Computed values

monoclinic TiSnSSe3 [Pm], scandium incorporated on the titanium sublattice, 12.5% Sc by PBE+D3(BJ) (remark: doubtful) => density of states within about 0.4 eV of the Fermi energy 0.332 states/eV per atom
trigonal ordered GaAs0.5Sb0.5(11-20) surface [P3m1], 6.3 Å film by PBE => theoretical Eg 0.53 eV [measured: bulk GaAs0.5Sb0.5 (alloy, F-43m): band gap = 0.81 eV]
monoclinic Ag3SnP7(010) surface [P21/m], 16.5 Å film by HSE06@PBE => conduction band minimum below the vacuum level 4.84 eV
NbWSe4, sheet by r²SCAN => electron work function 5.49 eV
cubic Li2ZnGe [F-43m] by PBEsol => volume per atom 14.2 A^3/atom [measured: volume = 14.28 Å³/atom (diffraction)]
monoclinic ordered GeS0.2Se0.4Te0.4(010) surface [Cm], 4.0 Å film by LDA => VBM depth below vacuum 5.03 eV
orthorhombic HfTaNbC3 [Imm2] by r²SCAN => density of states within about 0.2 eV of the Fermi energy 0.278 states/eV per atom
monoclinic Si6Sn5Ge [Cm] by PET-OMat-S (machine-learned potential) => longitudinal acoustic velocity (polycrystalline average) 4.897 km s⁻¹, vt (polycrystal) 2.893 km s⁻¹, elastic-constant Debye temperature TD 319.1 K